Simulation summary

TaFe$_{3}$B$_{2}$ [P6/mmm, no. 191]
functional: DFT-PBE
density: 10.24 g/cm³
energy above competing phases: 104 meV/atom
cohesive energy: 6.26 eV/atom
states at Fermi level: 0.71 per eV per atom

Gd$_{6}$PdZn$_{3}$ [Immm, no. 71]
functional: DFT-r2SCAN
net magnetic moment: 4.94 μB per atom

BaReO$_{3}$N [P2$_{1}$/c, no. 14]
functional: DFT-HSE06
net magnetic moment: 0.00 μB per atom

LiMnO$_{2}$ [P-42$_{1}$m, no. 113]
functional: r²SCAN+U
formation energy: -2.12 eV per atom
experiment: LiMnO2 (Pmmn): formation enthalpy = -839.4 kJ/mol, or -2.175 eV/atom (powder, 300 K)